First-principles data

When Sc4SbAs3Se8Te4 (space group R3m) is calculated with r2SCAN+D3(BJ), the mass density is 5.447 g cm⁻³, the mean NN distance is 2.723 Å, the unit cell dimension a is 7.845 Å, the lattice constant c is 28.63 Å, the avg. distance from Sb to its 6 NNs is 2.870 Å and the avg. distance from As to its 6 NNs is 2.792 Å. When the (11-20) surface plane of Pb$_{4}$SnSe$_{3}$Te$_{2}$ (space group R3m) (6.7 Å film) is calculated with DFT (PBE), the ionization potential is 4.6 eV. We ran RPBE on the (100) surface plane of HfCoNiSi$_{2}$ (space group I-4m2) (5.5 Å film) (remark: doubtful: it includes the strain energy of another functional's geometry) and found that its surface energy per unit area is 2.3 J/m². We ran PBE+D3(BJ) on a two-dimensional crystal of Sb$_{2}$Te$_{3}$ and found that its electron affinity is 4.1 eV. When AlGaSb$_{2}$ (space group Cm) is calculated with r2SCAN meta-GGA, the electron effective mass m* is 0.09 mₑ. When P substituting for S (next to 3 Nb) in TaNbSeSTe2 (space group P3m1) (1 in 6) is calculated with rev-vdW-DF2, the density of states within about 0.4 eV of the Fermi energy is 0.741 states/eV per atom. We ran DFT (PBEsol) on neutral $\mathrm{V_{Cr}}$ in O3-type NaCrS$_{2}$ (space group R-3m) (28-atom cell) and found that its total magnetization of the cell is 15 Bohr magnetons and its maximum local spin moment is 2.445 Bohr magnetons. We ran DFT (PBE) on La substituting for Zr in Mg2Zr3O8 (space group P63mc) (1 in 6) and found that its total magnetization of the cell is 0.999 Bohr magnetons and its maximum local spin moment is 0.358 Bohr magnetons. We ran r2SCAN+rVV10 on the (11-20) surface plane of GeSi$_{3}$ (space group R3m) (7.8 Å film, hydrogen-capped) and found that its calculated direct band gap is 1.391 eV. We ran DFT (PBEsol) on $\mathrm{Au_{Mg}}$ (next to 8 Mg) in CaMg$_{3}$ (space group Fm-3m) (1 in 24) and found that its substitutional energy is -0.8 eV. When the (110) surface plane of zincblende AlN (20.1 Å film) is calculated with r2SCAN meta-GGA, the surface energy per unit area is 2.5 J/m². We ran DFT (PBEsol) on the (100) surface plane of CeNi$_{2}$GaAs (space group I4mm) (4.1 Å film) and found that its work function φ is 4.0 eV. When LiMgPdSn-type RuFeCoSi is calculated with DFT-LDA, the unit cell dimension a is 5.664 Å, the mass density is 8.918 g cm⁻³, the mean NN distance is 2.452 Å and the smallest interatomic separation is 2.452 Å. As measured, it has a = 5.77 Å (powder X-ray diffraction). We ran PBEsol+U on the (100) surface plane of TiSnO$_{4}$ (space group I-4m2) (5.8 Å film) and found that its electron affinity is 4.2 eV. We ran DFT (PBEsol) on the (11-20) surface plane of CdBe$_{4}$S$_{3}$Se$_{2}$ (space group R3m) (7.2 Å film) and found that its surface energy per unit area is 0.4 J/m². We ran r2SCAN meta-GGA on the (10-10) surface plane of YNiAl (space group P-62m) (18.1 Å film) (remark: doubtful: it includes the strain energy of another functional's geometry) and found that its surface energy per unit area is 1.6 J/m². When WSiGe (space group Pmmn) is calculated with DFT-LDA, the density of states within about 0.4 eV of the Fermi energy is 0.205 states/eV per atom. We ran DFT (PBEsol) on the (11-20) surface plane of NiAs-type ZrTe (7.4 Å film) and found that its calculated energy gap is 0.0 eV. When the (110) surface plane of Sc$_{2}$Ta$_{2}$GaAs (space group F222) (4.5 Å film) is calculated with DFT (PBE), the density of states within about 0.2 eV of the Fermi energy is 0.877 states/eV per atom. We ran r2SCAN meta-GGA on Cd$_{2}$In$_{3}$GaS$_{8}$ (space group C2) and found that its enthalpy of formation is -0.8 eV per atom. When the (001) surface plane of Hf$_{2}$N$_{2}$O (space group C2/c) (9.6 Å film) is calculated with DFT-LDA, the electron affinity is 2.3 eV. When the (010) surface plane of TiSiO$_{4}$ (space group Cmmm) (12.7 Å film) is calculated with DFT (PBE), the electron affinity is 6.5 eV. When $\mathrm{Pt_{Co}}$ (site 1 of 2) in NbCo$_{3}$ (space group P4/mmm) (under -2% of biaxial strain in the (001) plane, 4.17% Pt) is calculated with DFT (PBE), the unit cell dimension a is 3.557 Å, the lattice constant c is 3.726 Å, the ⟨d⟩ from the doped site to its 12 NNs is 2.602 Å and the relative change in volume per atom is 0.698 %. We ran DFT (PBEsol) on MoIr3 (space group Pm-3m) and found that its density of states within about 0.2 eV of the Fermi energy is 0.779 states/eV per atom and its mean Fermi velocity ⟨v$_{F}$⟩ is 4.679 10⁵ m/s.